First-principles data

crystal, space group, case, theory, remark, result, lab value
sulvanite Cu3NbS4, P-43m, -, GGA-PBE, -, formation energy -0.7 eV/atom, -
breithauptite (nickel monoantimonide), -, initialized in the P63/mmc phase, TPSS, -, volume 17 Å3/atom, volume = 17.22 Å³/atom (diffraction)
Si2CGe, Pm, -, SCAN, -, N(E) within ~0.2 eV of EF 0.053 states/eV per atom, -
Ba2ZnSb2, Ibam, -1% biaxial strain in the (001) plane, PET-MAD-S 1.6 (machine-learned potential), -, elastic strain energy 1.733 meV atom⁻¹; avg. in-plane stress (+ = tension) -0.796 GPa, -
LaSc2AlN4, P2/m, -, PET-OMAD-S (machine-learned potential), without LO-TO splitting, highest phonon wavenumber at q = 0 (without LO–TO splitting) 658 cm⁻¹, -
YBi2, Cmce, -, GGA-PBE, -, mass per unit volume 9.122 g cm⁻³; mean nearest-neighbour distance 3.158 angstrom; lattice constant a 6.418 angstrom; unit-cell edge length b 6.324 angstrom; lattice constant c 18.19 angstrom; average Y-site bond length (9 nearest neighbors) 3.363 angstrom, -
ZrTaNb4N6, P3m1, -, DFT-LDA, -, N(E) within ~0.4 eV of EF 0.450 states/eV per atom, -
B3PSb2, I-4m2, -, GGA-PBEsol, -, volume 16 Å3/atom, -